Calculated properties

ordered Sc0.5In0.25Al0.25N (space group P2/m) / MACE-MPA-0+D3(BJ) (machine-learned potential) (remark: without LO-TO splitting) / highest-frequency Γ mode without LO–TO splitting 638 1/cm
SnTi2O6 (space group C2) / PBEsol / cell volume per atom 19 Å³/atom
ordered BaZr0.5Ti0.5O3 (space group Fm-3m) / revPBE / theoretical lowest direct band-gap energy E_dir 2.500 eV
wurtzite AlP (space group P63mc), on the lattice of GaP / PBE / lowest zone-center optical phonon frequency (negative if imaginary) 105.5 1/cm / ⟨ε_∞⟩ 8.202 [measured: unstrained AlP (zinc-blende, F-43m): electronic permittivity = 7.5]
ordered Ge0.5Si0.5N (space group R3m) / HSE06@PBE / theoretical bandgap energy 2.5 eV
W3NbS4Te4 (space group P3m1) / PBE+D3(BJ) / ΔH_f -0.5 eV per atom
ordered PbS0.5Se0.5 (space group P4/mmm), -2% [001] uniaxial strain / PBE / strain energy E_s 4.593 meV per atom / uniaxial stress (tension positive) -2.648 GPa
Mo5Cr2 (space group Fmmm), +2% (001) biaxial strain / revPBE / density of states within about 0.2 eV of the Fermi energy 0.753 states/eV per atom
FePb2TaO6 (space group Fm-3m) / PET-OMat-S (machine-learned potential) (remark: not the ground state; without LO-TO splitting) / highest-frequency Γ mode without LO–TO splitting 810 1/cm
MgAg2 (space group Immm), -2.25% uniaxial strain along [001], other dimensions held / EAM (force field) (remark: doubtful: it relaxed to a cell whose proportions differ from the given one's by over 8%; without LO-TO splitting) / highest-frequency Γ mode without LO–TO splitting 284 1/cm
MgGaAlO4 (space group Imma), +2% biaxial strain in the (001) plane, other dimensions held / PBE / theoretical bandgap energy 3.4 eV
ordered In0.25Ga0.75S (space group P3m1) / r2SCAN+rVV10 / theoretical bandgap energy 1.6 eV
AgNiCu2Al4 (space group Pmmm) / PBE / cell volume per atom 14 Å³/atom
ordered ZnS0.5Se0.5 (space group P3m1) / LDA / cell volume per atom 20 Å³/atom
InGa2Al3N6 (space group P3m1), -2% [0001] uniaxial strain / PBEsol / average electron effective mass 0.26 mₑ
RuNiCu4Al6 (space group P2/m) / PBEsol / average Ni-site bond length (12 nearest neighbors) 2.586 angstrom
Heusler Co2FeSi / r2SCAN / net magnetization 1.5 μ_B/atom [measured: saturation moment per atom = 1.49 μB (bulk)]
CuBr, 2D slab / PBE / theoretical bandgap energy 1.6 eV
MgCN2 (space group R-3m) / revTPSS / cell volume per atom 11 Å³/atom
AgLi (space group P4/mmm) / PET-OMat-S (machine-learned potential) / cell volume per atom 16 Å³/atom [measured: AgLi (Pm-3m): volume = 15.90 Å³/atom (diffraction)]
CaMg14Nb (space group P-6m2) / PBEsol / density of states within about 0.4 eV of the Fermi energy 0.616 states/eV per atom
Mg2ZnO3 (space group P-3m1) / PET-OMAD-S (machine-learned potential) (remark: without LO-TO splitting) / highest-frequency Γ mode without LO–TO splitting 608 1/cm
PbSn2C3 (space group P3m1) / r2SCAN (remark: doubtful: the gap is so narrow that the bands may be crossed or inverted) / theoretical bandgap energy 0.1 eV
HfTi2Nb2N5 (space group R3m), -1% [0001] uniaxial strain / MACE-MPA-0 (machine-learned potential) / strain energy E_s 0.732 meV per atom / uniaxial stress (tension positive) -2.209 GPa